Simulation summary

1. Te₄Se₅ (space group No. 1), P1 order with 89% unlike pairs: HSE06@PBE calculated bandgap 0.64 eV
2. rock-salt GeSe (space group No. 225), at 1.5 GPa: PBEsol calculated bandgap 0.00 eV; vs experimental value: GeSe (orthorhombic, Pnma) at ambient pressure: band gap = 1.16 eV
3. PtSeTe (space group No. 164), P-3m1 order with 25% unlike pairs: LDA calculated bandgap 0.00 eV
4. hexagonal diamond Si (space group P63/mmc), +2.4% biaxial strain in the (0001) plane: WC calculated bandgap 0.29 eV; vs experimental value: unstrained Si (4-layer polytype, P63/mmc): band gap = 1.2 eV (optical transmission)
5. HfVO₄ (hafnium vanadium oxide) (space group No. 31): revTPSS calculated bandgap 0.00 eV
6. Na₅LiSe₃ (sodium lithium selenide) (space group No. 189), at 2 GPa: HSE06@PBE calculated bandgap 1.79 eV
7. YGaSc2Al2N6 (space group C2), at 2 GPa: LDA calculated bandgap 1.09 eV
8. FeNiB (iron nickel boride) (space group No. 46): LDA calculated bandgap 0.00 eV
9. HSnPO₃, two-dimensional (2D) nanosheet: HSEsol calculated bandgap 5.10 eV
10. MgZnHfSnO₆ (space group No. 146), +2.4% uniaxial strain along [0001]: GW (G₀W₀@PBE) calculated bandgap 4.86 eV
11. HgZn₂Sn intermetallic (space group No. 216), at 1 GPa: PBEsol calculated bandgap 0.00 eV
12. wurtzite InP (space group No. 186), +2.25% shear strain between [11-20] and [1-100]: mBJ calculated bandgap 1.39 eV; vs experimental value: InP (P63mc): band gap = 1.42 eV (nanostructure, 300 K, photoluminescence)
13. Sn₂CGe (space group No. 186), +2% biaxial strain in the (0001) plane, other dimensions held: optB86b-vdW calculated bandgap 0.00 eV
14. HfZrGe2O8 (space group I-4), -0.75% biaxial strain in the (001) plane: HSE06@PBE calculated bandgap 5.87 eV
15. ZrTiO₄ (zirconium titanium oxide) (space group No. 18), -1% biaxial strain in the (010) plane: LDA calculated bandgap 2.62 eV; vs experimental value: unstrained ZrTiO4 (alloy, Pbcn): band gap = 3.65 eV (diffuse reflectance at room temperature)
16. CsNbF₆ (cesium niobium fluoride) (space group No. 148), -1.5% uniaxial strain along [0001], other dimensions held: LDA calculated bandgap 5.57 eV
17. Pt2Ni5 (space group R-3m), spins ferromagnetic: PBEsol calculated bandgap 0.00 eV
18. ScBi2FeO6 (space group R3), -0.5% biaxial strain in the (0001) plane: PBE calculated bandgap 1.02 eV
19. Sc3AlN4 (space group P21/m): r2SCAN calculated bandgap 0.66 eV
20. NiMoP₂ (nickel molybdenum phosphide) (space group No. 194): LDA calculated bandgap 0.00 eV
21. Y₃TlZnP₄ (yttrium thallium zinc phosphide) (space group No. 215), +1.6% biaxial strain in the (001) plane: r2SCAN calculated bandgap 1.20 eV
22. ZrTiSi₄ (zirconium titanium silicide) (space group No. 12): LDA calculated bandgap 0.00 eV
23. Bi₆Te₅Se (space group No. 156), -2% uniaxial strain along [1-100]: HSE06@PBE (remark: doubtful: the k-points may have missed a band edge, or a crossing of bands) calculated bandgap 0.24 eV
24. SnF₂Br₂ (space group No. 65), -1.2% biaxial strain in the (010) plane: HSE06 calculated bandgap 2.61 eV